With r2SCAN, with faces that a learned potential relaxed and DFT didn't, we obtain for BaHg3ZnTe5 (P213) a formation energy of a 5 nm particle, from slabs that a learned potential relaxed and DFT didn't of -0.527 eV per atom.

With r2SCAN+rVV10, we obtain for Bi2O(SeO3)(SeO4) (C2/c) a share of the positive part of the expansion at 300 K that modes with a negative Grüneisen parameter cancel, by r2SCAN of 0.00 %.

Calculations on Pb2Ru2Zr3 (I4/mmm, No. 139) with DFT (r2SCAN) yield a volume of 21.7 Å³/atom.

With DFT (r2SCAN), we obtain for RuCoCaSi2 (P4/nmm, No. 129) a formation energy of -0.62 eV/atom.

With DFT-LDA, we obtain for Hf3ScN4 (Pm-3m, No. 221) a bulk modulus of 287 GPa.

Calculations on VAl3O6 (P2/c, No. 13) with r2SCAN+U yield a formation energy of -3.15 eV/atom.

Calculations on Li3Zr2Ir4Te12 (P-3m1) with r2SCAN+D4 yield a shear modulus of 29 GPa and a Young's modulus of 73 GPa.

Calculations on TcTi2Zr4HfSe16 (C2/m, No. 12) with r2SCAN+rVV10 yield a density of 5.70 g/cm³, an energy above competing phases of 48 meV/atom and a cohesive energy of 5.08 eV/atom.

With DFT (r2SCAN), we obtain for Ga3Ni20B6 (Fm-3m, No. 225) (elements: metals) an energy of the cheapest swap of two unlike atoms of 0.94 eV.

Calculations on RuCoP2 (P21/m, No. 11) (temperature: 1600) with PET-MAD, by classical dynamics yield a mean linear thermal expansion from 300 K to 1600 K in dynamics under a universal potential of 14.1 10⁻⁶/K.

With DFT (r2SCAN), we obtain for Li2WO4 (I-4) a bulk modulus of 35 GPa.

Calculations on CaSiO3 (Cmcm, No. 63) with hybrid DFT (HSE06) yield a calculated band gap of 6.47 eV.

Calculations on B on Si's site in CsRbSiTe3 (C2/m) with the study of a defect (r2SCAN+rVV10, against HSE06's band edges) yield a dopant's formation energy in mid-gap of 1.72 eV.

With DFT (r2SCAN), we obtain for Ir3Cu3Ga8 (Pm-3m) a formation energy of -0.17 eV/atom.

Calculations on Sn4SbTe2 (R-3m, No. 166) with DFT (r2SCAN) yield a density of 6.09 g/cm³, an energy above competing phases of 28 meV/atom, a cohesive energy of 3.00 eV/atom and a states at Fermi level of 0.27 per eV per atom.

Calculations on SnHf3O8 (P2/c, No. 13) with hybrid DFT (HSE06) yield a calculated least direct gap of 5.86 eV and a calculated band gap with spin-orbit coupling of 5.83 eV.

With DFT (r2SCAN), we obtain for Al2MnB (Pmmm, No. 47) a bulk modulus of 105 GPa.

In the lab, Ge0.9Sn0.1 (alloy, Fd-3m) shows a smallest direct gap of 0.53 eV (film, 59 nm, 82 K, photovoltage spectroscopy). With QSGW, we obtain for SnGe9 (P21) a calculated band gap of 0.52 eV.

With r2SCAN+rVV10, we obtain for HgAl2S4 (P-42c) a formation energy of -0.96 eV/atom.

With DFT (r2SCAN), we obtain for CaYAlTiO6 (Pc) a shear modulus of 116 GPa and a Young's modulus of 292 GPa.

Calculations on CuNbO4 (I41md) with DFT (r2SCAN) yield a formation energy of -1.85 eV/atom.

With r2SCAN+U, we obtain for Mo3Cs8AsO16 (P-1, No. 2) a formation energy of -2.08 eV/atom.

Calculations on the (10-1) TlSbO4 surface (P21/c, No. 14) with DFT (r2SCAN) yield a surface energy of 0.98 J/m2.

Calculations on Al2Y6N (Fm-3m, No. 225) with r2SCAN+rVV10 yield a bulk modulus of 66 GPa.

Calculations on a neutral N-site vacancy (V_N) in W2N (P63/mmc, No. 194) (N-rich conditions) with DFT (r2SCAN) yield a formation energy of 3.32 eV.

With DFT (r2SCAN), we obtain for the (01-18) surface of SrTh3CN3 (R3m) (remark: on the first side of (01−18), next to Th) a barrier to splitting gaseous H2 in r2SCAN of 0.02 eV and a transition-state energy for splitting H2 in r2SCAN of 0.02 eV.

Experiment gives SiC (F-43m) a formation enthalpy of -73.1 kJ/mol (give or take 0.033, at 298 K). With DFT (r2SCAN), we obtain for SiC (P-3m1, No. 164) a formation energy of -0.20 eV/atom.

Calculations on BPH (P3m1, No. 156) with hybrid DFT (HSE06) yield a calculated least direct gap of 4.24 eV.

With DFT (r2SCAN), we obtain for GaNi3Mo6N2 (C2, No. 5) a shear modulus of 135 GPa and a Young's modulus of 348 GPa.

Experimentally, Bi2Te3 (trigonal, R-3m) has a density of 7.86 g/cm³. Calculations on Bi2Te3 (P-3m1, No. 164) with r2SCAN+D4 yield a density of 7.38 g/cm³ and an energy above competing phases of -60 meV/atom.

Calculations on the (001) AlCo2C surface (P4/mmm, No. 123) (slab: large) with BEEF-vdW, on RPBE's structures yield an adsorption energy of COOH by BEEF-vdW of -0.72 eV, an adsorption energy of HCOO by BEEF-vdW of -0.20 eV and an adsorption energy of COOH less that of HCOO by BEEF-vdW of -0.52 eV.

Calculations on CsGaAl2As2Te2 (P42/mmc) with HSE06+D3 yield a calculated band gap of 1.64 eV.